Computed values

Within PBEsol, trigonal N₄Sn₃ (#159) is found to have a C33 of 185.3 GPa, a C44 of 42.42 GPa, a Poisson's ratio ν_H in the Hill approximation of 0.335, a Vickers hardness (empirical model) of 6.641 GPa, a longitudinal wave speed c_L in a polycrystal of 5.529 km s⁻¹ and a speed of sound (shear waves, polycrystal) of 2.756 km s⁻¹. Experiment gives N4Sn3 (Fd-3m) a nanoindentation hardness of 13 GPa (polycrystal, load 0.003 N, nanoindentation). Within PBEsol, hexagonal B₂Cr (#194) is found to have a C33 of 699.5 GPa, a C44 of 250.1 GPa, a Poisson's ratio ν_H in the Hill approximation of 0.175, a longitudinal wave speed c_L in a polycrystal of 10.91 km s⁻¹, a speed of sound (shear waves, polycrystal) of 6.847 km s⁻¹ and a Debye temperature Θ_D from the average sound velocity of 1138 K. Experiment gives B2Cr (P6/mmm) a Poisson's ratio of 0.206 (single crystal, 300 K, rectangular parallelepiped resonance) and a Debye temperature of 726 K. GaScO3 (R-3c) was studied in WC, where its C33 equals 183.3 GPa, its C44 equals 70.78 GPa, its Poisson's ratio ν_H in the Hill approximation equals 0.302, its longitudinal wave speed c_L in a polycrystal equals 7.430 km s⁻¹, its speed of sound (shear waves, polycrystal) equals 3.956 km s⁻¹ and its Debye temperature Θ_D from the average sound velocity equals 582.8 K. Within r2SCAN, tetragonal La₂O₃ (#115) is found to have a C33 of 161.4 GPa, a C44 of 23.16 GPa, a Poisson's ratio ν_H in the Hill approximation of 0.324, a longitudinal wave speed c_L in a polycrystal of 5.024 km s⁻¹, a speed of sound (shear waves, polycrystal) of 2.562 km s⁻¹ and a Debye temperature Θ_D from the average sound velocity of 322.0 K. Experimentally, La2O3 (P-3m1) has a Debye temperature of 433 K. GaBP2 (P3m1) was studied in PBE, where its C33 equals 291.6 GPa and its C44 equals 65.51 GPa. Within LDA, trigonal AlCu₂GaO₄ (#164) is found to have a C33 of 575.9 GPa, a C44 of 35.86 GPa, a Poisson's ratio ν_H in the Hill approximation of 0.321, a longitudinal wave speed c_L in a polycrystal of 6.968 km s⁻¹, a speed of sound (shear waves, polycrystal) of 3.577 km s⁻¹ and a Debye temperature Θ_D from the average sound velocity of 550.5 K. Within PBEsol, rhombohedral In₃N₄Sc (#160) is found to have a C33 of 234.3 GPa, a C44 of 40.43 GPa, a Poisson's ratio ν_H in the Hill approximation of 0.341, a longitudinal wave speed c_L in a polycrystal of 5.788 km s⁻¹, a speed of sound (shear waves, polycrystal) of 2.844 km s⁻¹ and a Debye temperature Θ_D from the average sound velocity of 384.4 K. trigonal SSeZr (#156) was studied in PBE+D3(BJ), where its C33 equals 46.81 GPa and its C44 equals 13.39 GPa. Within PBEsol, trigonal MgSTe₅Zn₅ (#156) (using the CdZn₅STe₅ cell parameters) is found to have a C33 of 96.87 GPa, a C44 of 15.61 GPa, a Poisson's ratio ν_H in the Hill approximation of 0.318, a longitudinal wave speed c_L in a polycrystal of 3.807 km s⁻¹, a speed of sound (shear waves, polycrystal) of 1.967 km s⁻¹ and a Debye temperature Θ_D from the average sound velocity of 217.6 K. Within PBEsol, InGaBi2 (P3m1) is found to have a C33 of 76.03 GPa and a C44 of 14.39 GPa. tetragonal NNb (#109) was studied in PBE, where its C33 equals 615.1 GPa and its C44 equals 212.2 GPa. hexagonal ClHSr (#194) was studied in PBEsol, where its C33 equals 48.51 GPa, its C44 equals 28.00 GPa, its Poisson's ratio ν_H in the Hill approximation equals 0.226, its longitudinal wave speed c_L in a polycrystal equals 4.518 km s⁻¹, its speed of sound (shear waves, polycrystal) equals 2.689 km s⁻¹ and its Debye temperature Θ_D from the average sound velocity equals 330.7 K. Within LDA, 3R-S₂W (#160) is found to have a C33 of 58.24 GPa, a C44 of 26.07 GPa and a Poisson's ratio ν_H in the Hill approximation of 0.203. rhombohedral CdTe₂Zn (#160) was studied in PBE, where its C33 equals 71.80 GPa, its C44 equals 14.91 GPa, its Poisson's ratio ν_H in the Hill approximation equals 0.309, its longitudinal wave speed c_L in a polycrystal equals 3.325 km s⁻¹, its speed of sound (shear waves, polycrystal) equals 1.749 km s⁻¹ and its Debye temperature Θ_D from the average sound velocity equals 181.9 K. Within r²SCAN+D3(BJ), Cd2ZnSTe2 (P3m1) is found to have a C33 of 93.89 GPa, a C44 of 13.61 GPa, a Poisson's ratio ν_H in the Hill approximation of 0.367, a longitudinal wave speed c_L in a polycrystal of 3.480 km s⁻¹, a speed of sound (shear waves, polycrystal) of 1.595 km s⁻¹ and a Debye temperature Θ_D from the average sound velocity of 174.1 K. rutile GeO2 (P42/mnm) was studied in PBE, where its C33 equals 500.6 GPa, its C44 equals 129.5 GPa, its Poisson's ratio ν_H in the Hill approximation equals 0.248, its longitudinal wave speed c_L in a polycrystal equals 7.840 km s⁻¹, its speed of sound (shear waves, polycrystal) equals 4.537 km s⁻¹ and its Debye temperature Θ_D from the average sound velocity equals 701.6 K. Measurements on it find a C33 of 599.4 GPa (rutile structure, 298 K), a C44 of 161.5 GPa (single crystal, ultrasonics), a Poisson's ratio of 0.26 (tetragonal), a longitudinal speed of sound of 8.56 km/s (rutile, 298 K), a transverse speed of sound of 4.9 km/s (rutile, 298 K) and a Debye temperature of 773.3 K (rutile, 293 K, from elastic constants, Hill average of single-crystal elastic constants, ultrasonic pulse).